Crystal	Symmetry	System	observed	Method	Remark	Cell volume per atom [Å³ per atom]
TaSi5C6	P3m1	-2.4% biaxial strain in the (11-20) plane	-	DFT (r2SCAN)	-	10.6
Mn2Ni4HgGe	R-3m	-	-	DFT (PBE)	-	13.1
Cd3HgSTe3	Pm	+1% biaxial strain in the (100) plane	-	RPBE	-	34.8
monoclinic nickel diphosphide	-	-0.8% biaxial strain in the (100) plane	unstrained NiP2 (C2/c): volume = 14.59 Å³/atom (diffraction)	DFT (PBEsol)	-	14.1
rock salt zirconium monosulfide	-	-	ZrS (P4/nmm): volume = 19.88 Å³/atom (diffraction)	MACE-MPA-0 (machine-learned potential)	-	17.9
BiSbSTe2	Pm	+1.5% biaxial strain in the (001) plane	-	CHGNet 0.3.0 (machine-learned potential)	doubtful: it relaxed to a cell whose proportions differ from the given one's by over 8%	36.3
Cd2SSe	Pm	-	-	PET-MAD-S 1.6 (machine-learned potential)	-	27.0
alpha-quartz germanium dioxide	P3121	-	volume = 13.53 Å³/atom (diffraction)	DFT (PBE)	-	14.4
CdZnSn2O6	R3	R3 order with 100% unlike pairs	-	MACE-MPA-0+D3(BJ) (machine-learned potential)	-	12.1
CoAgCu2Al6	P3m1	-	-	SevenNet-l3i5 (machine-learned potential)	-	15.4
CuAl3	P4/mmm	-	-	EAM (force field)	-	15.5
TiRu2Al	P4/mmm	-	-	DFT (LDA)	-	13.4
Ba2BiTaO6	R-3	-2% biaxial strain in the (0001) plane	-	revTPSS	-	15.7
AgCd2GaO4	P2/m	-	-	MACE-MPA-0 (machine-learned potential)	-	12.9
zirconium triselenide	P21/m	+0.75% uniaxial strain along [100]	unstrained ZrSe3 (P21/m): volume = 23.74 Å³/atom (diffraction)	GFN1-xTB (tight binding)	-	22.1
MoRu9	P-6m2	-1% biaxial strain in the (0001) plane	-	GFN1-xTB (tight binding)	-	14.3